- ordered Sc0.5Al0.5N (R-3m, No. 166), +0.5% (10-10) biaxial strain: PBEsol volume per atom 9.8 Å3/atom
- HgNi3OF6 (Cmc21, No. 36): PBE+U volume per atom 12.0 Å3/atom
- MgCuO2 (R-3m, No. 166): PBEsol volume per atom 9.3 Å3/atom
- Fe6ZnSn (P2/m, No. 10): MACE-MPA-0 (machine-learned potential) volume per atom 13.5 Å3/atom
- zabuyelite (Li2CO3) (C2/c), -0.75% biaxial strain in the (100) plane: PBE volume per atom 10.0 Å3/atom; vs measured: unstrained Li2CO3 (C2/c): volume = 9.73 Å³/atom (diffraction)
- HfZrTiN3 (P3m1), +2.4% uniaxial strain along [11-20]: PET-OMat-S (machine-learned potential) volume per atom 11.3 Å3/atom
- SnZn3O4 (Cm): PBEsol volume per atom 13.1 Å3/atom
- Ni4AgCuSn2 (P4/mmm), +0.5% uniaxial strain along [100]: PBEsol volume per atom 13.5 Å3/atom
- CdCl2 (R-3m, No. 166), -1% (0001) biaxial strain: r2SCAN+D3(BJ)-ATM volume per atom 24.8 Å3/atom; vs measured: unstrained CdCl2 (R-3m): volume = 24.94 Å³/atom (diffraction)
- WMo3Se6Te2 (P3m1), +1% uniaxial strain along [1-100]: rev-vdW-DF2 volume per atom 21.8 Å3/atom
- TiMoN2 (P3m1): AM05 volume per atom 9.6 Å3/atom
- ZrSi2CGe2 (P3m1, No. 156): PET-OMAD-S (machine-learned potential) volume per atom 16.2 Å3/atom
- ordered Zr1.5Ti0.5NbN3 (Pm, No. 6), uniaxially strained by +2% along [100]: PET-OMAD-S (machine-learned potential) volume per atom 11.0 Å3/atom
- ordered SnS1.5Se0.5 (P3m1, No. 156): PET-OMat-S+D3(BJ) (machine-learned potential) volume per atom 23.4 Å3/atom
- cubic diamond (C), -1% (001) biaxial strain: PBE volume per atom 5.6 Å3/atom; vs measured: unstrained C (Fd-3m): volume = 5.67 Å³/atom (323 K, diffraction)
- Cd3ZnSeTe3 (R3m), at 0.5 GPa: PBEsol volume per atom 30.8 Å3/atom
- CsRbGeBrI5 (Imm2): PBEsol volume per atom 38.7 Å3/atom
- Ta2NbPO10 (Amm2, No. 38): PET-MAD-S 1.6 (machine-learned potential) volume per atom 15.1 Å3/atom
- beta-Sn (I41/amd, No. 141): SevenNet-l3i5 (machine-learned potential) volume per atom 28.4 Å3/atom; vs measured: volume = 27.06 Å³/atom (298 K, diffraction)
- LaIn2N3 (P-3m1, No. 164), ordered P3m1 structure with 33% unlike-atom pairs: r2SCAN+SOC volume per atom 14.4 Å3/atom
- AsAl2BN4 (Pm, No. 6), +1.5% (001) biaxial strain: PET-OMat-S (machine-learned potential) volume per atom 9.9 Å3/atom
- Co2OTe (P3m1, No. 156): PET-OMat-S (machine-learned potential) (remark: doubtful: it relaxed to a cell whose proportions differ from the given one's by over 8%) volume per atom 17.3 Å3/atom
- Hg6TeS2Se3 (C2, No. 5): PBE volume per atom 30.6 Å3/atom
- BaWO3 (Pm-3m, No. 221): LDA volume per atom 12.8 Å3/atom